DFT results

| Formula | Symmetry | Functional | Bulk modulus K [GPa] | measured |
|---|---|---|---|---|
| inverse spinel nickel ferrite | Imma | r²SCAN+U | 198 | NiFe2O4 (trevorite, Fd-3m): bulk modulus = 182.3 GPa (adiabatic, ultrasonic) |
| Ca₂Ni₄As₃P | P-4m2 | DFT-r2SCAN | 112 | - |
| La3Rh2Zn | P4/mmm | DFT-r2SCAN | 71 | - |
| barium gold tin germanide (BaAuSn₂Ge) | I4mm | DFT-r2SCAN | 60 | - |
| Ti2MnFePt2Al2 | P-4m2 | DFT-r2SCAN | 197 | - |
| buetschliite-type K₂Mn(SeO₃)₂ | - | r²SCAN+U | 54 | - |
| MgZr₂Pd₂ intermetallic | P4₂/mnm | DFT-r2SCAN | 122 | - |
| AgAu₃ intermetallic | I4/mmm | DFT-r2SCAN | 140 | - |
| Y₃P₂Te | P6₃/mmc | r²SCAN+rVV10 | 84 | - |
| GaPSe3S | P1 | r²SCAN+rVV10 | 27 | - |
| LiH4IO6·H2O | P-1 | r²SCAN+rVV10 | 37 | - |
| monoclinic barium carbonate | P2₁/m | DFT-r2SCAN | 50 | BaCO3 (Pnma): bulk modulus = 48 GPa (powder, high-pressure X-ray diffraction) |
| potassium sodium gold oxide (K₂Na₃AuO₄) | C2/m | DFT-r2SCAN | 49 | - |
| ScPtAg intermetallic | Cmcm | DFT-r2SCAN | 123 | - |
| copper gallium selenide (Cu₃Ga₄Se₈) | P-4 | DFT-r2SCAN | 56 | - |
| TaNb5C4 | C2/m | DFT-r2SCAN | 251 | - |